Simulation summary

Ba$_2$Ag$_2$S$_3$O (space group Fmmm)
functional: MACE-MPA-0 (machine-learned potential)
elastic Debye temperature: 247.7 K

Sr$_3$Sc$_2$O$_5$S (space group P4/mmm), (001)-plane biaxial strain: +2.25%, cell clamped out of plane
functional: DFT (PBEsol)
computed smallest direct gap: 3.268 eV

NaSbO$_2$ (sodium antimonite) (space group C2/c)
functional: DD-r²SCANH
computed smallest direct gap: 3.290 eV

AuCl (space group I41/amd)
functional: r2SCAN meta-GGA
remark: doubtful
mean distance to the nearest neighbour: 2.307 Å

ordered Ge$_{0.25}$Si$_{0.75}$C (space group P-4m2), uniaxially strained by -3% along [001]
functional: HSE06 hybrid DFT
computed smallest direct gap: 2.135 eV

Ba$_2$PtCu (space group Amm2)
functional: DFT (PBEsol)
lowest optical phonon at the zone centre (negative if imaginary): 66.65 cm⁻¹
electron-phonon coupling constant λ: 0.362
electrons' mean free path at 300 K: 6.052 nm

AuSn (space group P2$_1$/m)
functional: AM05
density of states within about 0.2 eV of the Fermi level: 0.431 states/eV per atom
mean Fermi velocity: 9.959 10⁵ m/s

Li$_2$PdO$_3$ (space group C2/m)
functional: r2SCAN meta-GGA
volume: 9.0 Å³ per atom

NbOsBi (space group F-43m)
functional: DFT-LDA
volume: 20.3 Å³ per atom

LuTiSbO6 (space group P312)
functional: DFT (PBEsol)
static dielectric constant: 22.3

Fr$_2$CuBr$_5$ (space group P4/mmm)
functional: optB86b-vdW
density of states within about 0.2 eV of the Fermi level: 0.612 states/eV per atom

YNiIn (space group P-62m)
functional: WC
computed band gap: 0.00 eV

Ta2ZrMoC4 (space group Pmmm)
functional: BEEF-vdW
formation energy: -0.53 eV per atom

CsAlSi (space group P63/mmc)
functional: DFT (PBEsol)
elastic constant C44: 12.61 GPa
Poisson's ratio (Hill average): 0.224
longitudinal speed of sound in a polycrystal: 4.328 km/s
transverse speed of sound in a polycrystal: 2.583 km/s
elastic Debye temperature: 269.1 K

Ca$_3$GaO (space group Pm-3m), ε$_{biax}$ = +0.8% in the (001) plane
functional: r2SCAN meta-GGA
longest distance from Ga to its first shell of neighbours: 3.403 Å

RuSi2 (space group I4/mcm)
functional: DFT-LDA
volume: 13.7 Å³ per atom

BaAg$_2$Se$_2$ (space group I4/mmm), in the BaAg$_2$S$_2$ lattice
functional: DSH
computed smallest direct gap: 1.843 eV

BaSrCa$_2$O$_2$Te$_2$ (space group P3m1), ε$_{biax}$ = +1.2% in the (0001) plane
functional: r2SCAN meta-GGA
energy relative to the unstrained cell: 1.414 meV/atom
mean in-plane stress, positive in tension: 0.626 GPa

IrN$_2$ (iridium pernitride) (space group P2$_1$/c), ε$_{biax}$ = -2.4% in the (010) plane
functional: HISS
computed band gap: 1.86 eV

Be4S3O (space group Amm2)
functional: HSE06 hybrid DFT
volume: 12.7 Å³ per atom

Sr$_6$AlFeO$_2$ (space group Fm-3m), uniaxially strained by -1.5% along [111]
functional: BEEF-vdW
remark: doubtful
energy relative to the unstrained cell: 1.354 meV/atom
uniaxial stress, positive in tension: -1.025 GPa

Cd2Hg3Zn3S8 (space group P3m1)
functional: PET-MAD-S 1.6 (machine-learned potential)
volume: 23.4 Å³ per atom

wurtzite cadmium oxide (space group P6$_3$mc)
functional: SCAN+rVV10
volume: 16.3 Å³ per atom
expt.: CdO (Fm-3m): volume = 12.94 Å³/atom (diffraction)

TiWP$_2$ (space group P-3m1)
functional: optB88-vdW
volume: 15.0 Å³ per atom